Computed values

| Compound | Space group | Case | experiment | Method | Remark | Result |
|---|---|---|---|---|---|---|
| MgO7Si2Sn | C2 | - | - | r2SCAN | doubtful | directionally averaged hole effective mass (harmonic mean) 2.510 m_e |
| Co3RhRu2 | Pmm2 | - | - | MACE-MPA-0 (machine-learned potential) | - | softest optical mode frequency at q = 0 (negative if unstable) 90.32 cm⁻¹ |
| CoIr2Ni3Si6 | P4mm | - | - | HSE06 | - | calculated band gap Eg 0.00 eV |
| HfFe2Al | Fm-3m | -1% uniaxial strain along [110] | - | PBEsol | - | net magnetization 0.22 Bohr magnetons per atom |
| GePdS | Pca21 | -0.75% (010) biaxial strain | - | HSE06 | - | calculated band gap Eg 0.58 eV |
| Ge4RuP4 | P1 | - | - | MACE-MPA-0+D3(BJ) (machine-learned potential) | - | V/N 18.0 Å^3/atom |
| CoFe3Ni4 | C2/m | - | - | EAM (force field) | - | softest optical mode frequency at q = 0 (negative if unstable) 118.9 cm⁻¹ |
| FeAlO4 | P21/c | - | - | BEEF-vdW | not the ground state | net magnetization 0.50 Bohr magnetons per atom |
| AtIn | Fm-3m | - | - | HSE06 | - | calculated smallest direct gap 1.292 eV |
| Al5NbW2 | I4/mmm | - | - | PBEsol | - | elastic constant C33 253.2 GPa; elastic constant C44 98.12 GPa; polycrystalline Poisson's ratio ν (Hill average) 0.338 |
| CoMo4NiRu6 | Cm | - | - | optB88-vdW | - | near-Fermi-level density of states (DOS, window half-width ≈ 0.4 eV) 1.043 states/eV per atom |
| Al5AsInSb5 | P3m1 | - | - | r2SCAN | - | formation enthalpy -0.29 eV per atom |
| Cd4Co | Ibam | - | - | r2SCAN | doubtful | V/N 19.9 Å^3/atom |
| C26H18N4Ni | Cmc21 | under 1.5 GPa | - | HSE06 | - | calculated band gap Eg 2.09 eV |
| C4H6N2S2Sn | Pmmn | under 4 GPa | C4H6N2S2Sn (Pmmn): a = 7.769, b = 9.654, c = 5.569 Å (174 K, diffraction, on the paper's own axes) | HSE06+D3 | - | a 7.234 Å; b-axis length 8.973 Å; unit cell dimension c 5.364 Å; ρ 2.527 g cm⁻³; average nearest-neighbor distance ⟨dNN⟩ 1.241 Å; shortest S–neighbor distance in the first coordination shell 1.589 Å |
| rock-salt neptunium monobismuthide | - | - | ordered moment 2.48 μB (for Np, neutron diffraction) | optB88-vdW | - | highest spin magnetic moment among all atomic sites 3.876 μ_B |